Calculated properties

LDA gives ordered Ta0.5Nb0.5P (space group Pmm2, No. 25) ((010) plane strained biaxially by +1.5%) a density of states within about 0.2 eV of the Fermi level of 0.117 states/eV per atom, an energy relative to the unstrained cell of 6.929 meV/atom and a mean in-plane stress, positive in tension of 4.911 GPa. HSE12 gives GaIn2As2Sb (space group P3m1, No. 156) (ε = +1.6% along [0001], all other strain components zero) a density of states within about 0.2 eV of the Fermi level of 0.030 states/eV per atom. r2SCAN+rVV10 predicts that Heusler MnIr2Al (space group Fm-3m) has a density of states within about 0.2 eV of the Fermi level of 0.559 states/eV per atom, a mean Fermi velocity of 3.319 10⁵ m/s, a spin polarisation near the Fermi level of 89.17 % and a largest spin moment on one atom of 3.682 μB. HSE12s gives NiV (space group P2_1/m, No. 11) (+0.8% [010] uniaxial strain) a density of states within about 0.2 eV of the Fermi level of 0.846 states/eV per atom, a mean Fermi velocity of 3.586 10⁵ m/s, an energy relative to the unstrained cell of 0.705 meV/atom and a uniaxial stress, positive in tension of 2.168 GPa. HSE06 predicts that Nb2TiMo (space group Fm-3m) (on the lattice of Nb2WMo) has a density of states within about 0.2 eV of the Fermi level of 1.195 states/eV per atom and a mean Fermi velocity of 5.362 10⁵ m/s. r2SCAN predicts that VTaC2 (space group Pmmn, No. 59) has a density of states within about 0.2 eV of the Fermi level of 0.447 states/eV per atom, a shear modulus (Hill average) of 218.5 GPa, a Young's modulus (Hill average) of 532.5 GPa, a Poisson's ratio (Hill average) of 0.218, a longitudinal speed of sound in a polycrystal of 7.615 km/s and a transverse speed of sound in a polycrystal of 4.571 km/s. OFR2 gives Ag2RuZr (space group P4/mmm, No. 123) a density of states within about 0.2 eV of the Fermi level of 0.150 states/eV per atom. LDA predicts that CaSn2Sb (space group P4/mmm) (-3% biaxial strain in the (001) plane) has a density of states within about 0.2 eV of the Fermi level of 0.482 states/eV per atom and a mean in-plane stress, positive in tension of -2.267 GPa. HSE06 gives NbNiCuAl (space group F-43m) a density of states within about 0.2 eV of the Fermi level of 0.368 states/eV per atom and a mean Fermi velocity of 5.757 10⁵ m/s. TPSS gives AlB2-type hafnium diboride (space group P6/mmm, No. 191) (ε = +3% along [11-20], all other strain components zero) a density of states within about 0.2 eV of the Fermi level of 0.098 states/eV per atom, an energy relative to the unstrained cell of 15.90 meV/atom and a uniaxial stress, positive in tension of 16.88 GPa. r2SCAN+rVV10 predicts that CuAuCo (space group P3m1, No. 156) ((11-20) plane strained biaxially by +1%) has a density of states within about 0.2 eV of the Fermi level of 0.655 states/eV per atom, a mean Fermi velocity of 4.535 10⁵ m/s, a spin polarisation near the Fermi level of -58.81 %, a largest spin moment on one atom of 2.058 μB, an energy relative to the unstrained cell of 2.079 meV/atom and a mean in-plane stress, positive in tension of 2.496 GPa. r2SCAN+rVV10+SOC gives RuMoW2 (space group Fm-3m, No. 225) (constrained to the Nb2MoRu lattice) a density of states within about 0.2 eV of the Fermi level of 1.063 states/eV per atom and a mean Fermi velocity of 3.513 10⁵ m/s. WC predicts that Ti3TaGe2 (space group P-3m1) has a density of states within about 0.2 eV of the Fermi level of 0.632 states/eV per atom. r2SCAN gives NiV3Hf2 (space group R-3m, No. 166) a density of states within about 0.2 eV of the Fermi level of 0.874 states/eV per atom. WC predicts that Fe2Na2OSe2 (space group I4/mmm, No. 139) has a density of states within about 0.2 eV of the Fermi level of 0.469 states/eV per atom, a spin polarisation near the Fermi level of -80.19 % and a largest spin moment on one atom of 3.479 μB. Experimentally, Fe2Na2OSe2 (I4/mmm) has an ordered moment of 3 μB (powder, for Fe, 57Fe Mössbauer hyperfine field extrapolated to 0 K). GFN1-xTB (tight binding) gives Si3C2 (space group Cm, No. 8) ((001) plane strained biaxially by +0.8%) a density of states within about 0.2 eV of the Fermi level of 0.222 states/eV per atom, an energy relative to the unstrained cell of 0.337 meV/atom and a mean in-plane stress, positive in tension of -0.024 GPa.